Calculated properties

| Compound | Symmetry | System | Theory | Remark | Result | expt. |
|---|---|---|---|---|---|---|
| mercury selenide | Pnma, #62 | biaxial ε_∥ = -0.75%, (100) plane | PET-OMAD-S+D3(BJ) (machine-learned potential) | doubtful: it relaxed to a cell whose proportions differ from the given one's by over 8%; without LO-TO splitting | highest optical phonon frequency at Γ 195 cm⁻¹ | unstrained HgSe (F-43m): highest zone-centre phonon 132 cm⁻¹ (far-infrared reflectivity) |
| Pb5Hg2S6Se | Imm2 | - | GGA-PBEsol | - | ΔH_f -0.3 eV per atom | - |
| In₃ZnCa₂ | Cm, #8 | - | HSE | - | D(E) averaged from about 0.2 eV below to about 0.2 eV above E_F 0.275 states/eV per atom | - |
| Sc₂Pd₂PBiO₂ | P4mm, #99 | - | HSE | - | ΔH_f -1.8 eV per atom | - |
| Cu₃CaSi | I4mm, #107 | lattice fixed to that of CaPt₃Si | HISS | - | D(E) averaged from about 0.2 eV below to about 0.2 eV above E_F 0.346 states/eV per atom | - |
| PtRhMnSc | F-43m, #216 | - | MACE-MPA-0 (machine-learned potential) | - | wavenumber of the lowest-lying optical phonon at the Brillouin zone centre (negative if imaginary) 124.2 cm⁻¹ | - |
| pyrochlore scandium disilicate | - | 2 GPa | PET-OMAD-S+D3(BJ) (machine-learned potential) | - | volume 9 Å³/atom | Sc2Si2O7 (C2/m) at ambient pressure: volume 11.47 Å³/atom (diffraction) |
| SnTiZrS₆ | P3m1, #156 | - | rVV10 | without LO-TO splitting | highest optical phonon frequency at Γ 349 cm⁻¹ | - |
| Ni₄BC | P4/mmm, #123 | - | HSE | - | ΔH_f 0.1 eV per atom | - |
| B₃As₂Sb | I-4m2, #119 | +2.25% shear, axes [001] and [110] | HSE | - | computed E_g 1.4 eV | - |
| ordered YP₀.₇₅Sb₀.₂₅ | Cmmm, #65 | - | HSE | - | wavenumber of the lowest-lying optical phonon at the Brillouin zone centre (negative if imaginary) 95.63 cm⁻¹ | - |
| ZnHg₂Cd₂Te₅ | R3m, #160 | - | Stillinger-Weber (force field) | without LO-TO splitting | highest optical phonon frequency at Γ 260 cm⁻¹ | - |
| Ta2IrAl3 | P63/mmc | - | GGA-PBEsol | without LO-TO splitting | highest optical phonon frequency at Γ 545 cm⁻¹ | - |
| lithium peroxide | P4₂/mmc, #131 | - | BLYP | - | volume 11 Å³/atom | LiO (P63/mmc): volume 8.47 Å³/atom (diffraction) |
| SrMg2Ti2O7 | Imm2 | -1% uniaxial strain along [100] | r²SCAN | - | lattice parameter a 3.920 Å; lattice constant b 16.56 Å; lattice parameter c 4.092 Å; ρ 4.300 g/cc; mean nearest-neighbor separation 1.974 Å; distance from magnesium to the closest atom in its first coordination shell 1.986 Å | - |
| barium indate | C2/m, #12 | - | r²SCAN+D3(BJ)-ATM | - | volume 17 Å³/atom | Ba2In2O5 (Ima2): volume 16.97 Å³/atom (diffraction) |
| ZrHf₂Se₄Te₂ | P3m1, #156 | 1 GPa | r²SCAN+rVV10 | - | volume 26 Å³/atom | - |
| Hf2NiAl3 | R-3m | - | DFT-LDA | - | computed E_g 0.0 eV | - |
| Pd₅Si | R32, #155 | - | HSE | - | volume 14 Å³/atom | - |
| Rb2AcYS4 | P2/m | - | r²SCAN+SOC | - | computed E_g 2.8 eV | - |
| HgPt₂Fe | P4/mmm, #123 | lattice fixed to that of FePt₂Zn | r²SCAN | - | mean nearest-neighbor separation 2.606 Å; average distance from the Hg site to its 12 nearest neighbors 2.804 Å | - |
| Nb₄Ta₃ | I4/mmm, #139 | - | HSEsol | - | bulk modulus 200 GPa | - |
| Rh₃Cr | P6₃/mmc, #194 | - | optB86b-vdW | - | D(E) averaged from about 0.2 eV below to about 0.2 eV above E_F 1.053 states/eV per atom; spin polarization near E_F 33.12 %; maximum spin magnetic moment on a single atom 1.075 Bohr magnetons | - |
| TiKF₂BrCl | I4/mmm, #139 | - | BLYP | doubtful: it includes the strain energy of another functional's geometry | ΔH_f -2.5 eV per atom | - |